Computed values

HfCo2Ga [Fm-3m], neutral Hf vacancy, 32-atom cell, from the pure elements | r2SCAN | formation energy: 4.7 eV
Ag1 Au4 Ge3 La2 [P-4m2], neutral Ge_Au (site 2 of 3), calculated in a cell of 30 atoms | r2SCAN-L | density of states within about 0.4 eV of the Fermi level: 0.404 states/eV per atom
Ba1 Bi1 O3 [P-1], P_Bi (site 2 of 2), sublattice concentration 1/6 | PBEsol | density of states within about 0.4 eV of the Fermi level: 0.075 states/eV per atom
FeCu2Al4 [I4/mmm], (101) surface, 3.8 Å film | HSE06 | density of states within about 0.2 eV of the Fermi level: 0.361 states/eV per atom
Ru2PtAl3, (101) film, about 11 Å thick ({310} on the underlying cubic axes), with Cu for the outermost Al | r2SCAN | density of states within about 0.2 eV of the Fermi level: 0.617 states/eV per atom
Al1 Co1 Nb1 Ni1 [F-43m], neutral V_Ni, calculated in a cell of 32 atoms | optB88-vdW | density of states within about 0.4 eV of the Fermi level: 0.884 states/eV per atom | spin polarisation near the Fermi level: -13.32 % | net spin moment of the cell: 5.628 μB | largest spin moment on one atom: 0.822 μB
CsCu3O2 [P-3m1], Mn substituting for Cu, 1 in 18 | r2SCAN+rVV10 | net spin moment of the cell: 4 μB | largest spin moment on one atom: 3.517 μB
Cd3 Hg1 S3 Se1 [Cm], Au_Hg, sublattice concentration 1/4 | PBEsol (remark: doubtful: the moment doesn't fit the electron count, so bands are partly filled on this k-mesh) | net spin moment of the cell: 0.555 μB | largest spin moment on one atom: 0.124 μB
(10-10)-oriented Al1 Ca2 Zn3 surface [P63/mmc], film 9.6 angstroms in thickness | HSE06 (remark: doubtful: it includes the strain energy of another functional's geometry) | surface energy: 0.8 J/m2
(11-20)-oriented Al1 C1 Mo1 Ti1 surface [P63mc], film 4.5 angstroms in thickness | HSE06 (remark: doubtful: it includes the strain energy of another functional's geometry) | surface energy: 2.7 J/m2
As1 Br6 K1 Li2 [R-3] | r2SCAN | theoretical band gap: 3.5 eV
Ca1 Mg5 Sn6 [C2/m] | MACE-MPA-0 (machine-learned potential) (remark: doubtful) | bulk modulus: 42 GPa
SrMn2F6 [P-31m], (10-11) surface, 10.5 Å film | r2SCAN | electron affinity: 2.2 eV
(10-10)-oriented Bi1 Mg5 surface [P-62m], film 14.4 angstroms in thickness | PBEsol | work function: 3.5 eV
(0001)-oriented Rh2 Sc3 surface [P-3m1], film 11.0 angstroms in thickness | r2SCAN | work function: 2.8 eV
Ta3B4 [Immm], Nb substituting for Ta (12-fold site), 1 in 15 | r2SCAN+D3(BJ) | substitution energy: -0.1 eV
Ca2 Hf1 Ir3 [P63/mmc], neutral V_Hf, 36 atoms per supercell, pure elements as reference | SevenNet-0 (machine-learned potential) | formation energy: 3.8 eV
NaLa2RuO6 [P21/c] | r2SCAN+D3(BJ)-ATM (remark: not the ground state) | largest spin moment on one atom: 1.768 μB [experiment: ordered moment 1.87 μB (monoclinic double perovskite, for Ru, 4 K, neutron powder diffraction)]
S6 Se2 Sn3 Ta1 [Pm] | r2SCAN (remark: doubtful: it includes the strain energy of another functional's geometry) | formation energy: -0.6 eV/atom
Hg3TeSe2 [Pm] | PBEsol | energy of mixing from HgSe and HgTe in the R3m structure: 10.41 meV/atom
L12 TaCo3 [Pm-3m] | MS-B86bl (remark: doubtful: a missing or small moment may come from starting with too little spin, or none) | density of states within about 0.4 eV of the Fermi level: 0.703 states/eV per atom
Mo1 Pd1 Ta2 [P4/mmm], W_Ta, sublattice concentration 1/16 | HSE06 | density of states within about 0.4 eV of the Fermi level: 0.624 states/eV per atom
Mg1 O4 Se1 [I-4] | N12-SX | theoretical smallest direct gap: 6.288 eV
(100)-oriented Cu1 Nb2 Si2 surface [Immm], film 12.8 angstroms in thickness | HSE06 | theoretical band gap: 0.0 eV